First-principles data

DFT-LDA predicts that SnHgSeTe [No. 160] has a Debye temperature from elastic constants of 167.6 K.
GGA-PBEsol predicts that ordered Ta0.5Nb0.5C [No. 164] has a Debye temperature from elastic constants of 586.0 K.
r2SCAN meta-GGA predicts that the indium aluminum arsenide In2AlAs3 [No. 156] has a Debye temperature from elastic constants of 285.7 K.
r2SCAN meta-GGA gives TaN (tantalum nitride) [No. 186] a Debye temperature from elastic constants of 358.8 K.
PET-MAD-S 1.6 (machine-learned potential) predicts that C5Ge2Si5 [No. 25] has a Debye temperature from elastic constants of 693.5 K.
GGA-PBEsol gives K2La2Si3O10 [No. 139] a Debye temperature from elastic constants of 544.8 K.
GGA-PBE predicts that monoclinic HfO2 [P21/c] has a Debye temperature from elastic constants of 452.9 K. Experiment gives it a Debye temperature of 484 K (polycrystal, from elastic constants, from sonic-resonance elastic moduli).
GGA-PBE predicts that Nb3CN2 [C2/m] has a Debye temperature from elastic constants of 656.1 K.
DFT-LDA gives layered hexagonal scandium nitride a Debye temperature from elastic constants of 625.3 K. Measurements on ScN (Fm-3m) find a Debye temperature of 721 K.
r2SCAN meta-GGA gives Ga3PAsSb [Imm2] (remark: doubtful: the result may have an error that comes from the set-up or the analysis) a Debye temperature from elastic constants of 310.2 K.
MACE-MPA-0 (machine-learned potential) predicts that Ca3GeS [Pnma] has a Debye temperature from elastic constants of 295.0 K.
GGA-PBE predicts that CaAl2 [P6/mmm] (started as P6/mmm) has a Debye temperature from elastic constants of 469.8 K.
r2SCAN meta-GGA gives wurtzite BP [P63mc] a Debye temperature from elastic constants of 1105 K. When BP (F-43m) is measured, the Debye temperature is 985 K.
MACE-MPA-0 (machine-learned potential) predicts that ordered Sn0.25Ge0.375Si0.375 [No. 8] has a Debye temperature from elastic constants of 290.6 K.
GGA-PBEsol predicts that HfZrO3S [No. 25] (with the lattice vectors of HfZrO3Se) has a Debye temperature from elastic constants of 269.6 K.
GGA-PBE predicts that 2H-aluminum phosphide has a Debye temperature from elastic constants of 535.4 K. When AlP (F-43m) is measured, the Debye temperature is 687 K (300 K).
GGA-PBEsol gives MoFe2Al [Fm-3m] (on the lattice of CrFe2Al) a Debye temperature from elastic constants of 524.3 K.
r2SCAN meta-GGA predicts that the hafnium niobium carbide HfNbC2 [No. 123] has a Debye temperature from elastic constants of 652.5 K.
GGA-PBEsol gives ordered Zr0.5Hf0.5N [No. 123] a Debye temperature from elastic constants of 579.0 K.
GGA-PBEsol predicts that MgHgS2 [R3m] has a Debye temperature from elastic constants of 210.2 K.
GFN1-xTB (tight binding) gives ordered In0.6Ga0.4N [No. 8] a Debye temperature from elastic constants of 337.0 K.
GGA-PBEsol predicts that BiSc2F9 [Cmmm] has a Debye temperature from elastic constants of 381.6 K.
GGA-PBE predicts that NbRu2Co intermetallic [No. 123] has a Debye temperature from elastic constants of 466.9 K.
GGA-PBEsol predicts that ordered Hg0.5Zn0.5S [No. 186] has a Debye temperature from elastic constants of 228.3 K.